Simulation summary

Q: What does DFT-r2SCAN give for AgZnSO4F in C2/c (remark: without LO-TO splitting)?
A: The highest zone-center phonon is 1104 cm⁻¹.

Task: estimate the MACE-MPA-0 (machine-learned potential) result for VWCo2Sb2 in P-4m2.
Answer: lowest optical phonon at the zone centre (negative if imaginary) 77.62 cm⁻¹

Q: What does DSH give for SnGeO3 in R3?
A: The calculated band gap is 4.22 eV.

Task: estimate the SG4 result for ZrRhNiCu in Pmmm.
Answer: volume 13.8 Å³ per atom

Q: What does DFT-r2SCAN give for TeSeO6 in R-3?
A: The lattice constant a is 4.786 Å, the lattice constant c is 12.64 Å, the density is 6.013 g/cm³, the mean distance to the nearest neighbour is 1.813 Å, the shortest distance from O to its first shell of neighbours is 1.796 Å and the longest distance from O to its first shell of neighbours is 1.931 Å.

Q: What does Tersoff (force field) give for SiGe9 in I-4m2 (-0.8% uniaxial strain along [110]) (remark: without LO-TO splitting)?
A: The highest zone-center phonon is 433 cm⁻¹.

Q: What does DFT-r2SCAN give for Ga4Al3PAs6 in R3m (remark: without LO-TO splitting)?
A: The highest zone-center phonon is 410 cm⁻¹.

Q: What does DFT-PBEsol give for C40 vanadium disilicide?
A: The volume is 12.4 Å³ per atom.
In experiments on it, the volume is 12.82 Å³/atom (diffraction).

Task: estimate the DFT-r2SCAN result for TiCr5Se6 in P-31m (remark: doubtful).
Answer: density of states within about 0.4 eV of the Fermi level 0.612 states/eV per atom, spin polarisation near the Fermi level 23.71 %, highest zone-centre vibration of the computed cell 245.0 cm⁻¹ and largest spin moment on one atom 3.760 μB

Task: estimate the r2SCAN+SOC result for Ag2Ge4Sb5As in Cm.
Answer: formation energy 0.10 eV per atom

Q: What does DFT-PBEsol give for Y5GaN6 in P2/m?
A: The hole mass (harmonic mean over directions) is 0.348 m_e, the shear modulus (Hill average) is 92.53 GPa, the Young's modulus (Hill average) is 234.3 GPa, the Poisson's ratio (Hill average) is 0.266 and the longitudinal speed of sound in a polycrystal is 6.918 km/s.

Task: estimate the DFT-PBEsol result for Y3SnC in Pm-3m.
Answer: calculated band gap 0.00 eV